Simulation summary

compound; space group; system; functional; remark; result; measured
Ti2CoRhCu2; #38; (1,1) superlattice; optB88-vdW; -; density of states within about 0.4 eV of the Fermi level 0.526 states/eV per atom; -
Ta4Nb2Mo3W3; #166; (1,1) superlattice; WC; -; density of states within about 0.4 eV of the Fermi level 0.734 states/eV per atom; -
SnGeO4; Cmmm; -; SevenNet-l3i5 (machine-learned potential); -; formation energy -1.58 eV per atom; -
SnGe4C; #8; -; r²SCAN; -; formation energy 0.38 eV per atom; -
CeZrS4; P4/mmm; 1 + 1 superlattice; GGA-PBEsol; -; volume 21.1 Å³ per atom; -
CsKBa2Sb2; P-3m1; 1 + 1 superlattice; GGA-PBEsol; doubtful; "mean electronic relative permittivity 9.947; long-wavelength refractive index (mean over directions) 3.154"; -
TiVN2; R-3m; 2 + 2 superlattice; r²SCAN; -; "density 5.796 g/cm³; mean distance to the nearest neighbour 2.074 Å; lattice constant a 2.956 Å; lattice constant c 28.81 Å; mean distance from Ti to its 6 nearest neighbours 2.103 Å; mean distance from V to its 6 nearest neighbours 2.071 Å"; -
NbP2; #12; -; TM; -; volume 15.7 Å³ per atom; -
NiPtSi; #129; -; PBEsol+DMFT; -; "largest lasting moment of a d shell in the paramagnet 0.000 μB; largest instantaneous moment of a d shell 0.949 μB; mass enhancement of the quasiparticles 1.084"; -
TaVNi6; #11; (2,2) superlattice; PET-OMat-S (machine-learned potential); -; formation energy -0.29 eV per atom; -
LaLuV2O8; #13; (2,2) superlattice; GGA-PBEsol; -; electron effective mass 1.16 electron masses; -
GeBi2S2Te2; #44; -; r²SCAN; -; formation energy -0.16 eV per atom; -
tetragonal YNbO4; -; -; r²SCAN; -; median energy of the optical transitions 8.589 eV; -
In4AlBP2Bi4; #21; (1,1) superlattice; r2SCAN+D4; doubtful: it includes the strain energy of another functional's geometry; formation energy 0.09 eV per atom; -
Rb2ZrI6; #225; -; LDA; doubtful; electron effective mass 0.60 electron masses; -
PdRu; #187; (1,1) superlattice; r²SCAN; -; density of states within about 0.4 eV of the Fermi level 1.350 states/eV per atom; -
FeNi4Pt; Amm2; -; GGA-PBEsol; -; volume 11.4 Å³ per atom; -
Zr2Co2Pd; #71; -; PET-OMat-S (machine-learned potential); -; volume 16.1 Å³ per atom; -
TaTiIr10; #47; (1,1) superlattice; r2SCAN-L; -; calculated band gap 0.00 eV; -
CdI2-type PdTe2; -; -; optB88-vdW; -; volume 26.5 Å³ per atom; volume = 23.90 Å³/atom (113 K, diffraction)
YNi2In; #51; -; GGA-PBEsol; -; formation energy -0.49 eV per atom; -
ordered NbSe0.5S0.5; #25; (1,1) superlattice; r²SCAN; -; density of states within about 0.4 eV of the Fermi level 0.574 states/eV per atom; -
SrPtSn2Ge; I4mm; -; PET-OMAD-S (machine-learned potential); -; volume 23.7 Å³ per atom; -
Hf3Zr3PtPd; #146; (1,1) superlattice; HSE06; -; calculated band gap 0.00 eV; -